With HSE06@PBE, we obtain for orthorhombic GeSi$_3$ in No. 31 (-0.75% biaxial strain in the (001) plane) a calculated minimum direct band gap of 1.228 eV.
With PBE+D3(BJ), we obtain for hexagonal MoCrS$_4$ in No. 187 an E$_f$ of -0.9 eV/atom.
Calculations on ZrTa6C7 in R-3m (+1.5% biaxial strain in the (0001) plane, other dimensions held) with PBEsol yield a ⟨d$_{NN}$⟩ of 2.249 Å, a minimum first-shell distance around C of 2.238 Å and a d$_{max}$ from C to its first coordination shell of 2.325 Å.
With LDA, we obtain for TaV2W3 in Cmmm (+1.5% uniaxial strain along [100], other dimensions held) a ⟨d$_{NN}$⟩ of 2.620 Å, a minimum first-shell distance around V of 2.599 Å and a d$_{max}$ from V to its first coordination shell of 3.147 Å.
With r2SCAN, we obtain for orthorhombic Cs$_2$Pb$_2$Cl$_3$Br$_3$ in No. 25 an average volume per atom of 39 A^3/atom.
With LDA, we obtain for ZrSe2 in Pca21 an average volume per atom of 22 A^3/atom.
Calculations on HgCl in I4/mmm (+1% biaxial strain in the (100) plane) with r2SCAN yield a m$_e$* of 0.66 m_0.
With PBEsol, we obtain for orthorhombic FeCoPdNi in No. 47 (+3% biaxial strain in the (100) plane) a density of states N(E) averaged over approximately E$_F$ ± 0.2 eV of 0.723 states/eV per atom, a ⟨v$_F$⟩ of 3.648 10⁵ m/s, a spin polarization around the Fermi energy of -54.76 %, a highest spin magnetic moment among all atomic sites of 2.864 μB, a strain energy E$_s$ of 13.86 meV per atom and an average of the two in-plane principal stresses (tension taken as positive) of 5.824 GPa.
Calculations on rhombohedral Hf$_2$Zr$_2$C$_3$N in No. 166 (+1% biaxial strain in the (0001) plane) with PET-OMat-S (machine-learned potential) yield a strain energy E$_s$ of 3.872 meV per atom and an average of the two in-plane principal stresses (tension taken as positive) of 4.824 GPa.
Calculations on rhombohedral Hf$_3$NbC$_4$ in No. 166 with MACE-MPA-0 (machine-learned potential) (remark: without LO-TO splitting) yield a highest phonon wavenumber at q = 0 (without LO–TO splitting) of 695 cm^-1.
Calculations on MnCoB8 in P2/m with SevenNet-l3i5 (machine-learned potential) yield a Voigt–Reuss–Hill shear modulus of 114.2 GPa, an isotropic Young's modulus in the Voigt–Reuss–Hill (VRH) scheme of 288.8 GPa, a Poisson's ratio (Voigt–Reuss–Hill average) of 0.264, a polycrystalline longitudinal sound velocity of 8.845 km s⁻¹, a polycrystalline transverse sound velocity of 5.005 km s⁻¹ and a Debye temperature derived from elastic moduli of 854.4 K.
Calculations on L11 CoPt with PBEsol yield a magnetic moment per atom of 1.1 μ_B/atom. When CoPt (L1_0, P4/mmm) is measured, the saturation moment per atom is 0.95 μB (sample only partially ordered, neutron diffraction).
With PBE, we obtain for monoclinic SnSi$_4$C in No. 8 a unit-cell parameter a of 10.32 Å, a b-axis lattice constant of 3.716 Å, a unit-cell edge length c of 12.52 Å, a ρ$_{calc}$ of 3.363 g/cc, a ⟨d$_{NN}$⟩ of 2.144 Å and a lattice parameter β (conventional cell) of 90.55 degrees.
With PBE, we obtain for orthorhombic In$_7$P$_6$As in No. 44 a unit-cell parameter a of 4.235 Å, a b-axis lattice constant of 29.64 Å, a unit-cell edge length c of 5.982 Å, a ρ$_{calc}$ of 4.708 g/cc, a ⟨d$_{NN}$⟩ of 2.584 Å and a minimum first-shell distance around P of 2.575 Å.
Calculations on HgBe2S3 in P63mc with RPBE yield an average volume per atom of 18 A^3/atom.
Calculations on orthorhombic Ga$_2$AlNSb$_2$ in No. 44 with LDA yield a density of states N(E) averaged over approximately E$_F$ ± 0.2 eV of 0.281 states/eV per atom.
Calculations on MnTe in P63/mmc with PBE (remark: not the ground state) yield a magnetic moment per atom of 2.1 μ_B/atom.
With CHGNet 0.3.0 (machine-learned potential), we obtain for cubic Rh in No. 225 a Voigt–Reuss–Hill shear modulus of 55.89 GPa, an isotropic Young's modulus in the Voigt–Reuss–Hill (VRH) scheme of 154.9 GPa, an elastic modulus C$_{11}$ of 272.8 GPa, an elastic modulus C$_{12}$ of 203.5 GPa, an elastic modulus C$_{44}$ of 77.03 GPa and a Poisson's ratio (Voigt–Reuss–Hill average) of 0.386. When it is measured, the shear modulus is 153 GPa, the Young's modulus is 372 GPa (298 K), the C11 is 413 GPa (single crystal), the C12 is 194 GPa (fcc, 300 K), the C44 is 184.1 GPa (single crystal, 300 K) and the Poisson's ratio is 0.26 (fcc).
Calculations on orthorhombic Li$_2$Sn$_2$O$_5$ in No. 37 (+1.5% uniaxial strain along [010]) with PBE+D3(BJ) yield a m$_e$* of 0.43 m_0.
With r2SCAN, we obtain for monoclinic BaPbSn$_2$O$_6$ in No. 8 a mean bond length between the Sn site and its 6 nearest neighbours of 2.062 Å.
Calculations on an ultrathin sheet of CuInP$_2$Se$_6$ (-1% uniaxial strain along a shortest lattice vector) with PBEsol yield a m$_e$* of 0.16 m_0.
Calculations on β-WSi$_2$ (+2% biaxial strain in the (11-20) plane) with PBEsol yield a strain energy E$_s$ of 16.57 meV per atom and an average of the two in-plane principal stresses (tension taken as positive) of 9.662 GPa.
With PBE+U, we obtain for monoclinic MnBiS$_2$Cl in No. 12 (+2% biaxial strain in the (001) plane) a magnetic moment per atom of 1.0 μ_B/atom.
Calculations on tetragonal AgAl$_3$ in No. 123 with PET-OMat-S (machine-learned potential) yield an E$_f$ of 0.0 eV/atom.
With PBE, we obtain for monoclinic CdZnO$_2$ in No. 8 (+1% uniaxial strain along [010]) an average volume per atom of 14 A^3/atom.
With rigid-ion Morse (force field), we obtain for cubic Sr$_2$SnTiO$_6$ in No. 225 an average volume per atom of 13 A^3/atom.
Calculations on hexagonal YAgO$_3$ in No. 185 with PBE yield an average volume per atom of 14 A^3/atom.
Calculations on Cd2SnSe2Te in P3m1 with PBE yield an E$_f$ of -0.4 eV/atom.
Calculations on trigonal Ba$_2$HfZrS$_6$ in No. 164 with PET-MAD-S 1.6 (machine-learned potential) yield a lowest ω$_{opt}$(Γ) (< 0 if imaginary) of -49.38 cm^-1.
Calculations on anatase TiO$_2$ in No. 141 (-1.5% uniaxial strain along [001]) with PBE (remark: without LO-TO splitting) yield a highest phonon wavenumber at q = 0 (without LO–TO splitting) of 596 cm^-1. In experiments on unstrained TiO2 (anatase, I41/amd), the highest zone-centre phonon is 639 cm⁻¹ (powder, Raman).
With SevenNet-0 (machine-learned potential), we obtain for monoclinic Ta$_5$CrC$_3$Si$_3$ in No. 8 a B$_0$ of 214 GPa.
With PBE+D3(BJ), we obtain for SnGe3Si2N8 in Pm (+0.5% biaxial strain in the (001) plane) an orientationally averaged effective hole mass (harmonic average) of 2.474 m_0, a strain energy E$_s$ of 0.504 meV per atom and an average of the two in-plane principal stresses (tension taken as positive) of 1.285 GPa.